Formula & Symmetry & System & measured & Functional & Remark & Volume [Å³/atom] \\
\hline
ordered Cd$_{0.6}$Zn$_{0.4}$Te & Imm2, no. 44 & - & - & Stillinger-Weber (force field) & - & 31.6 \\
In3S2 & R-3m & - & - & HSE06 & - & 24.9 \\
Tl2S & P-3m1 & - & volume 28.71 Å³/atom (diffraction) & PBEsol & doubtful: it relaxed to a cell whose proportions differ from the given one's by over 8% & 29.2 \\
Pt$_{4}$Cu & I4/m, no. 87 & - & - & r2SCAN & - & 14.6 \\
Sc$_{3}$HfNb$_{2}$P$_{6}$ & C2/m, no. 12 & - & - & HSE06 & - & 17.4 \\
AgScGeS$_{4}$ & I-4, no. 82 & - & - & LDA & doubtful: it relaxed to a cell whose proportions differ from the given one's by over 8% & 22.6 \\
Ti$_{3}$VRh$_{2}$Pt$_{2}$ & Fmmm, no. 69 & - & - & r2SCAN & not the ground state; doubtful & 14.7 \\
NaAlS$_{2}$ & C2, no. 5 & - & - & PET-OMat-S (machine-learned potential) & - & 33.3 \\
AgPt$_{3}$Cu$_{2}$Al$_{2}$ & Fmmm, no. 69 & - & - & PET-MAD-S 1.6 (machine-learned potential) & - & 14.1 \\
Hf2V2C3N & Pmmm & - & - & LDA & - & 10.4 \\
YZrIn$_{2}$ & Fm-3m, no. 225 & - & - & HSE06 & - & 24.0 \\
Ag$_{3}$In$_{3}$Te$_{5}$Se & Cm, no. 8 & - & - & r2SCAN & - & 26.5 \\
CaCuO2 & P4/mmm & +1.6% biaxial strain in the (110) plane & - & MS2 & - & 12.0 \\
Sr2CaO3 & P-3m1 & - & - & r2SCAN & - & 16.0 \\
ZrVCr$_{4}$ & F-43m, no. 216 & - & - & r2SCAN+rVV10 & - & 13.6 \\
LiSmS$_{2}$ & R-3m, no. 166 & - & - & r2SCAN & - & 21.5 \\
CuBiS2 & Pnma & - & volume 21.81 Å³/atom (diffraction) & PBEsol & - & 21.2 \\
Ga$_{7}$P$_{3}$Bi$_{2}$Sb$_{2}$ & R3m, no. 160 & - & - & PET-OMat-S (machine-learned potential) & - & 26.9 \\
HfZrSnSe$_{6}$ & R3, no. 146 & - & - & r2SCAN+rVV10 & - & 26.0 \\
ordered PtZr$_{0.5}$Ti$_{0.5}$S$_{2}$Se$_{2}$ & C2/m, no. 12 & - & - & rVV10 & - & 21.7 \\
Pt$_{7}$Mg & Fm-3m, no. 225 & - & - & EAM (force field) & - & 15.3 \\
OsOI$_{2}$ & Immm, no. 71 & - & - & HSE06+D3(BJ) & - & 23.2 \\
GeSb$_{2}$Se$_{2}$Te$_{2}$ & R-3m, no. 166 & biaxial ε$_{∥}$ = -1%, (10-10) plane & - & LDA & - & 25.8 \\
SnSi7 & R3 & - & - & LDA & - & 19.1 \\
KNbTe$_{2}$ & P6$_{3}$/mmc, no. 194 & - & - & PET-OMat-S+D3(BJ) (machine-learned potential) & - & 27.5 \\
L12 TiPt3 & Pm-3m & - & volume 14.80 Å³/atom (diffraction) & r2SCAN+rVV10 & - & 14.9 \\
YTiNi4Ga2 & P-6m2 & - & - & SevenNet-l3i5 (machine-learned potential) & - & 15.0 \\
La$_{2}$GaAl$_{2}$Ge & P-6m2, no. 187 & - & - & WC & - & 23.5 \\
BeHF & I2$_{1}$2$_{1}$2$_{1}$, no. 24 & - & - & r2SCAN & - & 10.4 \\
TiPtAu & I4mm, no. 107 & - & - & MACE-MPA-0 (machine-learned potential) & - & 16.5 \\
CsCl-type ScZn & - & - & volume 18.80 Å³/atom (diffraction) & LDA+U & - & 17.3 \\
NaCeSe$_{2}$ & R-3m, no. 166 & - & - & MACE-MPA-0 (machine-learned potential) & - & 28.2 \\